First-principles data

Task: estimate the r²SCAN+D3(BJ) result for triclinic C₂₀H₂₀F₆O₄PS₁₂ (space group No. 2) (at a pressure of 6 GPa).
Answer: lattice constant a 5.105 Å, lattice constant b 7.937 Å, lattice constant c 15.59 Å, density 2.381 g/cm³, mean distance to the nearest neighbour 1.319 Å and shortest distance from P to its first shell of neighbours 1.610 Å
When C20H20F6O4PS12 (P-1) is measured, a = 5.781, b = 9.22, c = 15.784 Å (single crystal, 293 K, single-crystal X-ray diffraction, on the paper's own axes).

Q: What does DFT-r2SCAN give for orthorhombic VRhCoIr (space group No. 47) ((001) plane strained biaxially by -0.8%)?
A: The density of states within about 0.2 eV of the Fermi level is 0.528 states/eV per atom, the mean Fermi velocity is 4.522 10⁵ m/s, the energy relative to the unstrained cell is 2.725 meV/atom and the mean in-plane stress, positive in tension is -4.368 GPa.

Task: estimate the PBEsol+D3(BJ)-ATM+SOC result for tetragonal Sb₂InSn (space group No. 123) ((001) plane strained biaxially by -2%) (remark: doubtful).
Answer: energy relative to the unstrained cell 13.12 meV/atom

Task: estimate the rSCAN result for V2Si (space group I4/mmm).
Answer: density of states within about 0.2 eV of the Fermi level 0.511 states/eV per atom and mean Fermi velocity 3.584 10⁵ m/s

Q: What does DFT-HSE06 give for triclinic C₁₂H₁₄MnN₄O₁₄ (space group No. 2) (at a pressure of 0.5 GPa)?
A: The net moment is 0.11 μB/atom.

Q: What does DFT-r2SCAN give for rhombohedral Ca₂Ni₃As (space group No. 166) (+3.6% shear deformation between [0001] and [112̄0])?
A: The mean distance to the nearest neighbour is 2.660 Å, the shortest distance from As to its first shell of neighbours is 2.494 Å and the longest distance from As to its first shell of neighbours is 2.569 Å.

Q: What does PET-OMAD-S (machine-learned potential) give for alpha-PbO2-type silica?
A: The bulk modulus is 303 GPa.
In experiments on SiO2 (amorphous, fused quartz), the bulk modulus is 36.5 GPa (approximate).

Task: estimate the PET-OMAD-S (machine-learned potential) result for orthorhombic HfNb₃CN₂ (space group No. 44).
Answer: lowest optical phonon at the zone centre (negative if imaginary) 150.3 cm⁻¹